DFT results

Task: estimate the rev-vdW-DF2 result for Sb3AlGa2P2As4 (Cm, #8).
Answer: energy of formation -0.09 eV/atom

Q: What does LDA give for a substitutional aluminum impurity at the magnesium site (site 2 of 2) in magnesium zinc oxide Mg4ZnO5 (R-3m, #166) (substitution level 1/16) (remark: doubtful)?
A: The net spin moment of the cell is 0.120 μB and the largest spin moment on one atom is 0.034 μB.

Q: What does rSCAN give for beta-PbO2 (P42/mnm, #136)?
A: The theoretical gap between filled and empty levels is 0.040 eV.

Task: estimate the rev-vdW-DF2 result for a neutral sulfur-on-molybdenum antisite in MoVS2Se2 (P-6m2, #187) (24-atom host supercell, chemical potentials taken from the elemental phases).
Answer: defect formation energy 5.51 eV

Q: What does r2SCAN give for Li4BrCl3 (Pm-3m, #221)?
A: The hole mass (harmonic mean over directions) is 1.103 m_e, the shear modulus (Hill average) is 22.81 GPa, the Young's modulus (Hill average) is 55.76 GPa, the energy of mixing from LiCl and LiBr in the Fm-3m structure is 12.44 meV/atom, the Poisson's ratio (Hill average) is 0.223 and the longitudinal speed of sound in a polycrystal is 5.060 km/s.

Task: estimate the PBEsol result for TiMo3CN3 (P3m1).
Answer: density of states within about 0.4 eV of the Fermi level 0.330 states/eV per atom

Task: estimate the LDA result for a (11-20) thin film of hafnium selenide HfSe (film thickness ~9 Å).
Answer: density of states within about 0.2 eV of the Fermi level 0.612 states/eV per atom

Q: What does PBE give for the (11-20) facet of lanthanum yttrium oxide LaYO3 (P-3m1, #164) (thickness t = 5.6 Å)?
A: The ionization energy is 3.53 eV.

Task: estimate the PBE result for a (100)-oriented Ga3PAs2 surface (Imm2, #44) (thickness t = 5.9 Å).
Answer: ionization energy 5.05 eV

Q: What does PBE give for an atomically thin sheet of Mo2TeS3?
A: The electron affinity is 3.95 eV.

Q: What does PBE give for NbIn3N4 (Pm-3m) (remark: doubtful: it includes the strain energy of another functional's geometry)?
A: The energy of mixing from InN and NbN in the Fm-3m structure is 230.8 meV/atom.

Task: estimate the PET-OMat-S (machine-learned potential) result for W3AlMo2N6 (Cm).
Answer: shear modulus (Hill average) 200.7 GPa, Young's modulus (Hill average) 500.5 GPa and highest zone-centre vibration of the computed cell 675.4 cm⁻¹

Q: What does PBE give for a sheet of Hf2ReS3Se3 (remark: doubtful)?
A: The work function is 5.61 eV.

Q: What does PET-OMat-S (machine-learned potential) give for Zr3CN (R-3, #148)?
A: The lowest optical phonon at the zone centre (negative if imaginary) is 146.5 cm⁻¹.

Q: What does PBEsol give for the lanthanum boride LaB6 (Pm-3m, #221)?
A: The volume is 10.1 Å³/atom.
In experiments on LaB6 (Pm-3m), the volume is 10.26 Å³/atom (diffraction).

Task: estimate the LDA result for BiSbBr6 (C2) (remark: doubtful: it includes the strain energy of another functional's geometry).
Answer: energy of mixing from BiBr3 and SbBr3 in the C2/m structure 0.289 meV/atom

Q: What does LDA give for a (111)-oriented intermetallic Mg3Cd surface (Pm-3m, #221) (thickness t = 7.5 Å)?
A: The work function is 4.05 eV.

Q: What does PBEsol give for a substitutional iodine impurity at the tellurium site (6-fold site) in a sheet of InAlSTe2 (12.5% I-doped) (remark: doubtful)?
A: The work function is 5.27 eV.

Q: What does PET-OMat-S (machine-learned potential) give for a (10-10)-oriented intermetallic CoZn surface (P6/mmm, #191) (thickness t = 11.3 Å)?
A: The surface energy is 1.25 J/m2.

Task: estimate the optB86b-vdW result for the (11-20) facet of titanium tantalum silicide TiTaSi2 (R-3m, #166) (thickness t = 3.6 Å).
Answer: density of states within about 0.2 eV of the Fermi level 0.659 states/eV per atom

Q: What does PBE+D3(BJ) give for In4Ga2Se5S (Cm, #8)?
A: The mean electron mass is 0.09 m_e.

Q: What does PBEsol give for the (11-20) surface of Be2BiI (P3m1) (4.1 Å film) (remark: doubtful: the cells may differ in a second way, such as a distortion that only some of them made, so their differences needn't come from the stated change)?
A: The surface energy is 0.19 J/m2.

Task: estimate the MACE-MPA-0 (machine-learned potential) result for a substitutional oxygen impurity at the nitrogen site in actinium nitride AcN (P63mc, #186) (substitution level 1/24).
Answer: substitution energy -3.81 eV

Task: estimate the PBEsol result for the neutral phosphorus vacancy (next to 1 Ga and 3 In) in indium gallium phosphide In2GaP3 (P3m1, #156) (24-atom supercell) (remark: doubtful).
Answer: net spin moment of the cell 0.443 μB and largest spin moment on one atom 0.045 μB